DFT results

| formula | symmetry | system | method | remark | result | expt. |
|---|---|---|---|---|---|---|
| trigonal diyttrium triselenide | P3̄m1, no. 164 | - | HSE12 | - | lowest ω_opt(Γ) (< 0 if imaginary) 74.37 cm^-1 | - |
| orthorhombic dimagnesium silicate | Cmc2₁, no. 36 | pressurized to 5 GPa | r2SCAN | - | lowest ω_opt(Γ) (< 0 if imaginary) 108.2 cm^-1; one-third of the trace of the high-frequency dielectric tensor 3.068; long-wavelength index of refraction (isotropic average) 1.752 | Mg2SiO4 (forsterite) at ambient pressure: refractive index 1.65 (approximate mean index) |
| Nb2TiMo | Fm-3m | - | PBEsol | - | lowest ω_opt(Γ) (< 0 if imaginary) 161.5 cm^-1; λ_ep 1.053; mean free path of electrons at 300 K 2.405 nm | Nb2TiMo (alloy, Im-3m): electron–phonon coupling constant 0.55 (by McMillan's formula, McMillan formula from Tc and Debye temperature) |
| PbCd4S3Se2 | C2/m | - | PET-MAD-S 1.6 (machine-learned potential) | - | lowest ω_opt(Γ) (< 0 if imaginary) 45.99 cm^-1 | - |
| tetragonal MgSc₂SnN₄ (magnesium scandium tin nitride) | I4̄2m, no. 121 | - | r2SCAN | - | lowest ω_opt(Γ) (< 0 if imaginary) 193.3 cm^-1; one-third of the trace of the high-frequency dielectric tensor 5.675; long-wavelength index of refraction (isotropic average) 2.382; Δn (n_e − n_o) 0.015 | - |
| rhombohedral Sb₂S₂Se | R3̄m, no. 166 | pressurized to 3 GPa | rev-vdW-DF2 | - | lowest ω_opt(Γ) (< 0 if imaginary) 63.27 cm^-1 | - |
| trigonal Cd₅MgS₄Te₂ | P3m1, no. 156 | - | r2SCAN | - | lowest ω_opt(Γ) (< 0 if imaginary) 20.26 cm^-1 | - |
| ilmenite-type MnSnO3 | R-3 | - | rigid-ion Morse (force field) | not the ground state | lowest ω_opt(Γ) (< 0 if imaginary) 152.2 cm^-1 | - |
| Zr2Ag3 | P4/nmm | +2% biaxial strain in the (100) plane | r2SCAN | - | lowest ω_opt(Γ) (< 0 if imaginary) 52.11 cm^-1 | - |
| orthorhombic SrMg₂Au intermetallic | Cmcm, no. 63 | - | MACE-MPA-0 (machine-learned potential) | - | lowest ω_opt(Γ) (< 0 if imaginary) 46.65 cm^-1 | - |
| τ-manganese aluminum | P4/mmm, no. 123 | - | LDA | doubtful: it relaxed to a cell whose proportions differ from the given one's by over 8% | lowest ω_opt(Γ) (< 0 if imaginary) 313.4 cm^-1 | - |
| Y3CuSnS7 | P63 | +2% biaxial strain in the (0001) plane | PBEsol | - | lowest ω_opt(Γ) (< 0 if imaginary) 57.71 cm^-1; one-third of the trace of the high-frequency dielectric tensor 8.537; long-wavelength index of refraction (isotropic average) 2.922; Δn (n_e − n_o) -0.013 | - |
| tetragonal AgTl₄AlSe₈ (silver thallium aluminum selenide) | P4̄2m, no. 111 | - | PBEsol | - | lowest ω_opt(Γ) (< 0 if imaginary) 26.49 cm^-1 | - |
| tetragonal SrGaInS₄ (strontium gallium indium sulfide) | P4/nbm, no. 125 | - | r2SCAN | - | lowest ω_opt(Γ) (< 0 if imaginary) 49.96 cm^-1; one-third of the trace of the high-frequency dielectric tensor 5.015; long-wavelength index of refraction (isotropic average) 2.239; Δn (n_e − n_o) 0.270 | - |
| trigonal Hg₆SeTe₅ | P3m1, no. 156 | - | PBEsol | - | lowest ω_opt(Γ) (< 0 if imaginary) 14.99 cm^-1; average lattice thermal conductivity at 300 K 0.926 W m-1 K-1; phonon thermal conductivity perpendicular to the c-axis at 300 K 0.893 W m-1 K-1; κ_l,avg (300 K, no isotope scattering) 0.927 W m-1 K-1 | - |
| tetragonal Rb₂In₂PbSn intermetallic | P4mm, no. 99 | - | MACE-MPA-0 (machine-learned potential) | - | lowest ω_opt(Γ) (< 0 if imaginary) 41.36 cm^-1 | - |
| tetragonal BaMg₄Sn₂Si (barium magnesium tin silicide) | P4/mmm, no. 123 | using the BaMg₄Ge₂Si cell parameters | r2SCAN | - | lowest ω_opt(Γ) (< 0 if imaginary) 60.04 cm^-1 | - |
| orthorhombic KNaCa₂I₂Br₄ | Amm2, no. 38 | - | r2SCAN | - | lowest ω_opt(Γ) (< 0 if imaginary) 34.38 cm^-1; one-third of the trace of the high-frequency dielectric tensor 3.089; long-wavelength index of refraction (isotropic average) 1.757 | - |
| tetragonal BaMn₂Sb₂ (barium manganese antimonide) | I4/mmm, no. 139 | +3% uniaxial strain parallel to [100] | MACE-MPA-0 (machine-learned potential) | not the ground state | lowest ω_opt(Γ) (< 0 if imaginary) 44.39 cm^-1 | - |
| tetragonal Hf₃TiC₄ (hafnium titanium carbide) | P4/mmm, no. 123 | - | PBEsol | - | lowest ω_opt(Γ) (< 0 if imaginary) 111.6 cm^-1; phonon contribution to the basal-plane electrical resistivity at 300 K 20.18 μΩ·cm; phonon-limited resistivity along the c axis at 300 K 17.51 μΩ·cm; λ_ep 0.212; mean free path of electrons at 300 K 17.16 nm | - |
| orthorhombic CrIrSe (chromium iridium selenide) | Cmcm, no. 63 | - | r²SCAN+D3(BJ) | - | lowest ω_opt(Γ) (< 0 if imaginary) 91.14 cm^-1 | - |
| monoclinic Rb₂HfBr₄I₂ | C2/m, no. 12 | - | PBEsol | - | lowest ω_opt(Γ) (< 0 if imaginary) 18.74 cm^-1; one-third of the trace of the high-frequency dielectric tensor 3.748; long-wavelength index of refraction (isotropic average) 1.936 | - |
| orthorhombic strontium dioxide | Immm, no. 71 | +1% uniaxial strain parallel to [100] | PBEsol | - | lowest ω_opt(Γ) (< 0 if imaginary) 178.2 cm^-1 | - |
| tetragonal Sn₂ClF₅ | I4mm, no. 107 | using the Pb₂ClF₅ cell parameters | r2SCAN | - | lowest ω_opt(Γ) (< 0 if imaginary) 19.60 cm^-1 | - |